Calculated properties

## Pd2Ag2Al in I4/mmm, +1.5% shear strain between [100] and [001]
DFT (r2SCAN) results
calculated band gap: 0.00 eV

## CsInS2 in R-3m
DFT (PBEsol) results
remark: without LO-TO splitting
maximum zone-center phonon frequency (no LO-TO splitting): 277 cm⁻¹

## Al2 Se3 Te2 Zn2 in P$\bar{3}$m1, no. 164
vdW-DF3-opt2 results
calculated smallest direct gap: 0.593 eV

## Be1 Cd4 Se2 Te3 in Imm2, no. 44
DFT (PBEsol) results
remark: without LO-TO splitting
maximum zone-center phonon frequency (no LO-TO splitting): 434 cm⁻¹

## Al1 As2 Ga4 Sb3 in Cm, no. 8
B3LYP results
calculated band gap: 0.81 eV

## C4 F12 P2 in P$\bar{1}$, no. 2
rVV10 results
calculated band gap: 3.88 eV

## Ba1 F6 Ti1 in R$\bar{3}$m, no. 166, uniaxial strain ∥ [11$\bar{2}$0]: +2.4%
DFT (r2SCAN) results
remark: without LO-TO splitting
maximum zone-center phonon frequency (no LO-TO splitting): 614 cm⁻¹

## Ba2 Bi2 O5 in Ima2, no. 46
vdW-DF2 results
calculated smallest direct gap: 1.211 eV

## Ga3P2As in Pmn21, on the lattice of Al3P2As
hybrid DFT (HSE06) results
calculated smallest direct gap: 2.085 eV

## Ba3 Cu2 O5 S2 Sc2 in I4/mmm, no. 139, uniaxial strain ∥ [001]: -1.5%
r2SCAN50 results
calculated band gap: 5.90 eV
observed: unstrained Ba3 Cu2 O5 S2 Sc2 (I4/mmm): band gap 3.24 eV (powder, diffuse reflectance)

## O3 Pd1 Ra1 in P6$_{3}$mc, no. 186
DFT (LDA) results
remark: doubtful: it includes the strain energy of another functional's geometry
E$_{form}$: -1.79 eV/atom

## N2 Nb1 Zr1 in Pmmn, no. 59
PET-OMAD-S (machine-learned potential) results
lowest optical phonon frequency at Γ (imaginary shown as negative): -204.1 cm⁻¹

## Ba2AuIn3 in Cm
DFT (r2SCAN) results
near-Fermi-level density of states (DOS, window half-width ≈ 0.2 eV): 0.634 states/eV per atom

## Ag2 Nb3 in I4/mmm, no. 139
DFT (PBEsol) results
bulk modulus B$_{0}$: 164 GPa

## Ag1 Au1 Cl4 in C2/c, no. 15, biaxially strained by +2% in the (001) plane
DFT (LDA) results
remark: without LO-TO splitting
maximum zone-center phonon frequency (no LO-TO splitting): 334 cm⁻¹

## Bi2 Ce1 Li3 in P$\bar{3}$m1, no. 164
WC results
net magnetic moment μ: 0.17 μB/atom

## Ag1 Cu2 Sn1 in P4mm, no. 99
DFT (PBEsol) results
lowest optical phonon frequency at Γ (imaginary shown as negative): 69.27 cm⁻¹

## Bi2InTeSe3Cl in Cm
DFT (r2SCAN) results
volume per atom: 29.2 Å^3/atom

## Ge2 O7 Sc1 Y1 in C2, no. 5
MACE-MPA-0 (machine-learned potential) results
remark: without LO-TO splitting
maximum zone-center phonon frequency (no LO-TO splitting): 827 cm⁻¹

## Ge1 Mn1 in P6/mmm, no. 191, lattice parameters set to MnSn values
DFT (r2SCAN) results
net magnetic moment μ: 1.73 μB/atom
observed: unstrained Ge1 Mn1 (cubic B20 (FeSi type), P213): saturation moment per atom 1 μB (ceramic, high-field magnetisation)

## In1 N2 Sc1 in R3m, no. 160, uniaxial strain ∥ [0001]: -0.75%
DFT (PBEsol) results
remark: without LO-TO splitting
maximum zone-center phonon frequency (no LO-TO splitting): 591 cm⁻¹

## Al1 C2 Hf4 Ti1 in P$\bar{6}$m2, no. 187
r2SCAN+SOC results
near-Fermi-level density of states (DOS, window half-width ≈ 0.2 eV): 0.363 states/eV per atom

## Cd1 Mg1 O4 Zn2 in R3m, no. 160
DFT (PBEsol) results
conduction-band effective mass: 0.15 m0

## Ca1 Cd1 Cu4 O6 in Pmm2, no. 25, biaxially strained by -3% in the (100) plane
DFT (PBEsol) results
volume per atom: 11.4 Å^3/atom

## C2 Cu1 Na1 in P4/mmm, no. 123
PBEsol+D3 results
volume per atom: 16.4 Å^3/atom

## C1 N2 Zn1 in R$\bar{3}$m, no. 166
DFT (PBEsol) results
conduction-band effective mass: 0.69 m0

## Ag2 Cl6 Sn1 Sr1 in R3, no. 146
PBE0 results
lowest optical phonon frequency at Γ (imaginary shown as negative): 30.67 cm⁻¹

## Hf1 Se2 Sn1 Te2 in P$\bar{3}$m1, no. 164, uniaxial strain ∥ [0001]: -1.2%
rVV10 results
near-Fermi-level density of states (DOS, window half-width ≈ 0.2 eV): 0.193 states/eV per atom
total energy per atom referenced to zero strain: 0.543 meV atom⁻¹
applied uniaxial stress (σ > 0 for tension): -0.402 GPa

## Be4 Mg2 S5 Se1 in P1, no. 1
DFT (r2SCAN) results
volume per atom: 17.4 Å^3/atom

## BaSiF6 in R-3m, +1% uniaxial strain along [0001]
r2SCAN+SOC results
volume per atom: 13.1 Å^3/atom
observed: unstrained BaSiF6 (R-3m): volume 13.08 Å³/atom (diffraction)

## Au1 Pd1 in I4$_{1}$/amd, no. 141, lattice parameters set to PtPd values
DFT (PBEsol) results
remark: doubtful
mean carrier speed at the Fermi energy: 3.565 10⁵ m/s

## Bi4 S1 Se2 in R$\bar{3}$m, no. 166, external pressure of 3 GPa
BEEF-vdW results
volume per atom: 29.5 Å^3/atom